Calculated properties

## defect chalcopyrite CdIn$_2$Te$_4$, compare: elements
DFT (LDA) results
V$_0$ (LDA): 33.19 Å^3/atom
E$_{form}$ calculated within the LDA: -0.312 eV per atom
observed: volume = 34.10 Å³/atom (diffraction)

## hexagonal ThRu$_3$Si$_2$ in P6/mmm, compare: mixture
DFT (LDA) results
V$_0$ (LDA): 15.79 Å^3/atom
E$_{form}$ calculated within the LDA: -0.743 eV per atom

## Ta3ReS6 in P6322, no. 182, compare: mixture
DFT (LDA) results
V$_0$ (LDA): 16.46 Å^3/atom
E$_{form}$ calculated within the LDA: -1.088 eV per atom

## NaAgTiF6 in P-31c, compare: mixture
DFT (LDA) results
V$_0$ (LDA): 13.01 Å^3/atom
E$_{form}$ calculated within the LDA: -2.893 eV per atom

## orthorhombic UBC in Pnma, compare: structure
DFT (LDA) results
V$_0$ (LDA): 11.31 Å^3/atom
E$_{form}$ calculated within the LDA: -0.384 eV per atom
highest LDA on-site magnetic moment: 0.00 Bohr magnetons

## cubic K$_2$ZnF$_4$ in Fd-3m, compare: structure
DFT (LDA) results
V$_0$ (LDA): 16.11 Å^3/atom
E$_{form}$ calculated within the LDA: -2.702 eV per atom
observed: K2ZnF4 (I4/mmm): volume = 15.42 Å³/atom (diffraction)

## tetragonal YNi$_2$Ge$_2$ in I4/mmm, compare: unasked
DFT (LDA) results
V$_0$ (LDA): 15.15 Å^3/atom
E$_{form}$ calculated within the LDA: -0.782 eV per atom

## SmMnB2 in Pnma, compare: mixture
DFT (LDA) results
remark: 4f levels left out
V$_0$ (LDA): 11.43 Å^3/atom
E$_{form}$ calculated within the LDA: -0.371 eV per atom

## rhombohedral BaCo$_{12}$B$_6$ in R-3m, compare: mixture
DFT (LDA) results
V$_0$ (LDA): 9.66 Å^3/atom
E$_{form}$ calculated within the LDA: -0.324 eV per atom
highest LDA on-site magnetic moment: 0.69 Bohr magnetons

## tetragonal TiVC$_2$ in I4$_1$/amd, compare: mixture
DFT (LDA) results
V$_0$ (LDA): 9.06 Å^3/atom
E$_{form}$ calculated within the LDA: -0.741 eV per atom

## orthorhombic NaLiBe$_2$N$_2$ in Aea2, compare: mixture
DFT (LDA) results
V$_0$ (LDA): 10.33 Å^3/atom
E$_{form}$ calculated within the LDA: -0.920 eV per atom

## orthorhombic Ra$_3$AsI$_3$ in Pmmm, compare: mixture
DFT (LDA) results
V$_0$ (LDA): 46.58 Å^3/atom
E$_{form}$ calculated within the LDA: -1.474 eV per atom

## cubic Be$_3$P$_2$ in Ia-3, compare: elements
DFT (LDA) results
V$_0$ (LDA): 12.67 Å^3/atom
E$_{form}$ calculated within the LDA: -0.249 eV per atom

## rhombohedral Cs$_3$MoO$_3$ in R-3, compare: mixture
DFT (LDA) results
V$_0$ (LDA): 23.77 Å^3/atom
E$_{form}$ calculated within the LDA: -1.788 eV per atom

## trigonal LiCaRhCl$_6$ in P-31c, compare: mixture
DFT (LDA) results
V$_0$ (LDA): 20.67 Å^3/atom
E$_{form}$ calculated within the LDA: -1.683 eV per atom

## Tl2SiTeO6 in P-31c, compare: mixture
DFT (LDA) results
V$_0$ (LDA): 15.24 Å^3/atom
E$_{form}$ calculated within the LDA: -1.708 eV per atom